Calculations on uzonite (As$_{4}$S$_{5}$) with r²SCAN+D4 yield a volume of 25.6 Å³ per atom. Experiment gives it a volume of 25.17 Å³/atom (diffraction).
With BEEF-vdW, on RPBE's structures, we obtain for the (31$\bar{1}$) Zr$_{4}$BN$_{2}$ surface (space group C2/m, monoclinic) (slab: large) an adsorption energy of CO by BEEF-vdW of -3.11 eV.
With HSE06, we obtain for BaLa7Y24O48 (space group P-1) (remark: the magnetic order is undecided) a largest atomic moment of 0.41 μB and a magnetisation of 0.01 T.
Calculations on NbNiOs (space group Amm2, orthorhombic) with r2SCAN yield a net magnetic moment of 0.00 μB per atom.
Calculations on the (10-10) surface of Hf5NiPb3 (space group P63/mcm) (no spin) with r²SCAN+rVV10 yield a work function of 4.43 eV.
With HSE06, we obtain for pyrochlore La$_{2}$Ce$_{2}$O$_{7}$ a net magnetic moment of 0.00 μB per atom.
Calculations on LaTeCl (space group Pnma, orthorhombic) with r²SCAN+rVV10 yield an elongation of the equilibrium shape of 1, a flatness of the equilibrium shape of 1.07, a share of the equilibrium shape on its main form of face of 24 %, a mean surface energy of the equilibrium shape of 0.65 J/m², a formation energy of a 5 nm particle of -2.223 eV per atom and a sphericity of the equilibrium shape of 0.949.
Calculations on LiH$_{2}$SeI (space group Pmma, orthorhombic) with r²SCAN+D4 yield a density of 3.39 g/cm³ and an energy above competing phases of 26 meV/atom.
Calculations on dittmarite-type KMnPO$_{4}$·H$_{2}$O with r²SCAN+U yield a formation energy of -2.08 eV per atom.
Calculations on Pb4Zr3TiO12 (space group I4mm) with r2SCAN yield a density of 7.85 g/cm³, an energy above competing phases of 40 meV/atom and a cohesive energy of 6.01 eV/atom.
Calculations on ordered Sn$_{0.875}$Si$_{0.125}$O$_{2}$ (space group R$\bar{3}$, rhombohedral) with r²SCANh yield a theoretical band gap of 2.68 eV.
Calculations on Zn$_{17}$FeW$_{18}$N$_{36}$ (space group C2/m, monoclinic) with r2SCAN yield a volume of 9.8 Å³ per atom.
With r²SCAN+U, we obtain for Nd2CoMnO6 (space group P21/c) a density of 7.13 g/cm³ and an energy above competing phases of -65 meV/atom.
With r²SCAN+rVV10, we obtain for Bi$_{3}$InS$_{6}$ (space group P2$_{1}$/m, monoclinic) (no spin) a volume of 25.4 Å³ per atom.
Calculations on the (101) FeB-type HfB surface (space group Pnma, orthorhombic) with LDA yield a surface energy of 2.82 J/m².
With r2SCAN, we obtain for interstitial neon in Ta$_{5}$Rh (space group C2/m, monoclinic) a binding energy of one added Ne atom of -7.48 eV, a volume that one added Ne atom takes up of 17.0 Å³ and a change of the cell's net moment with one Ne atom added of 0.00 μB.
With r²SCAN+rVV10, we obtain for In$_{2}$BiS (space group I4$_{1}$/amd, tetragonal) a volume of 26.1 Å³ per atom.
Calculations on Ba2CaSeO6 (space group Fm-3m) with HSE06 yield a theoretical least direct gap of 4.27 eV and a theoretical band gap with spin-orbit coupling of 4.26 eV.
Calculations on mullite-type Bi$_{2}$Ga$_{4}$O$_{9}$ with derived from a search for surface states (r²SCAN) (remark: may differ on a face or cut of like energy; the crystal distorts in a learned potential) yield a share of the crystal's semilocal gap that the face keeps of 90 %.
With a search for surface states (r²SCAN), we obtain for ordered ZnSn$_{0.5}$Ge$_{0.5}$N$_{2}$ (space group Pmn2$_{1}$, orthorhombic) a theoretical semilocal surface band gap of 0.94 eV.
Calculations on Zr$_{2}$Ge (space group P$\bar{6}$2m, hexagonal) with r2SCAN yield a bulk modulus of 127 GPa.
Calculations on interstitial C in HfTaPd6 (space group P63/mmc) with r2SCAN yield a binding energy of one added C atom of -2.08 eV, a volume that one added C atom takes up of 9.9 Å³ and a change of the cell's net moment with one C atom added of 0.00 μB.
Calculations on SrCu$_{3}$Al$_{5}$ (space group Pnma, orthorhombic) with r2SCAN yield a spin polarisation of the current, negative for the minority spin of 0.00 %, a lowest plasma frequency of any direction of 2.66 eV, a highest plasma frequency of any direction of 5.41 eV, a resistivity times mean free path of 19.4 10⁻¹⁶ Ω m², a resistivity times mean free path, along the best axis of 11.1 10⁻¹⁶ Ω m² and a resistivity times mean free path, along the worst axis of 40.9 10⁻¹⁶ Ω m².
Calculations on the (110) surface of LiTl (space group Pm-3m) with r2SCAN yield a surface energy of 0.46 J/m².